Simulation summary

Q: What does DFT (LDA) give for RuPt2CoSi4 in Pm (at 6 GPa)?
A: The DOS near EF (about ±0.2 eV) is 0.293 states/eV per atom and the maximum spin magnetic moment on a single atom is 0.001 Bohr magnetons.

Task: estimate the DFT (r2SCAN) result for Zr2Co2AsSb in R3m (remark: doubtful: it includes the strain energy of another functional's geometry).
Answer: ΔHf -0.83 eV atom⁻¹

Q: What does MACE-MPA-0 (machine-learned potential) give for MnMg7 in Fm-3m (remark: not the ground state)?
A: The lowest Γ-point phonon frequency excluding acoustic modes (imaginary reported as negative) is 104.2 1/cm.

Task: estimate the DFT (LDA) result for GaS in F-43m.
Answer: ΔHf -0.25 eV atom⁻¹
Experimentally, GaS (P63/mmc) has a formation enthalpy of -210 kJ/mol, or -1.09 eV/atom (298 K, thermochemical tables).

Task: estimate the PBE+U result for Na2MnSiO4 in Pmn21.
Answer: cell volume per atom 13.5 Å³/atom

Task: estimate the PET-OMat-S (machine-learned potential) result for PbCu2NP in P4/mmm.
Answer: ΔHf 0.48 eV atom⁻¹

Task: estimate the MACE-MPA-0 (machine-learned potential) result for a freestanding sheet of ZrS2 (+4.8% uniaxial strain in its plane, at right angles to a shortest lattice vector, other dimensions held).
Answer: lowest Γ-point phonon frequency excluding acoustic modes (imaginary reported as negative) 132.8 1/cm

Q: What does HSE06@PBE give for In4TeSe2S in P3m1 (-2.4% uniaxial strain along [1-100])?
A: The computed minimum direct band gap is 0.667 eV.

Q: What does DFT (LDA) give for InKOSe in Pmm2 (-1.2% uniaxial strain along [100])?
A: The DOS near EF (about ±0.2 eV) is 0.189 states/eV per atom, the Fermi velocity averaged over the Fermi surface is 3.504 10⁵ m/s, the elastic strain energy is 0.866 meV atom⁻¹ and the σ (uniaxial, tension positive) is -0.975 GPa.

Q: What does CHGNet 0.3.0 (machine-learned potential) give for rutile VO2 (remark: doubtful: it relaxed to a cell whose proportions differ from the given one's by over 8%)?
A: The elastic stiffness coefficient c44 is 56.00 GPa and the Poisson's ratio νH in the Hill approximation is 0.371.

Task: estimate the vdW-DF-cx result for RuPbO4 in Cmmm.
Answer: magnetic moment 0.00 μ_B/atom

Task: estimate the GW (G₀W₀@PBE) result for BN in F-43m.
Answer: computed minimum direct band gap 10.94 eV
As measured, BN (hexagonal (layered), P63/mmc) has a smallest direct gap of 6.42 eV (film, 300 K, photocurrent excitation spectroscopy).

Task: estimate the DFT (r2SCAN) result for AlIn4P2Sb3 in Imm2 (-1% biaxial strain in the (001) plane).
Answer: cell parameter a 4.336 Å, unit-cell parameter b 4.365 Å, c 31.32 Å, theoretical density 5.118 g/cm³, average nearest-neighbor distance 2.652 Å and shortest center-to-vertex distance in the Al coordination polyhedron 2.474 Å

Q: What does DFT (LDA) give for InScN2 in C2/m?
A: The computed minimum direct band gap is 1.391 eV.

Task: estimate the DFT (PBEsol) result for PdBi in P63/mmc (+2.4% uniaxial strain along [1-100], other dimensions held).
Answer: average nearest-neighbor distance 2.832 Å, shortest center-to-vertex distance in the Pd coordination polyhedron 2.808 Å and distance from palladium to the furthest atom in its first coordination sphere 2.867 Å

Q: What does SevenNet-0 (machine-learned potential) give for Bi2WO6 in Aea2 (+0.8% uniaxial strain along [001])?
A: The elastic strain energy is 0.342 meV atom⁻¹ and the σ (uniaxial, tension positive) is 0.924 GPa.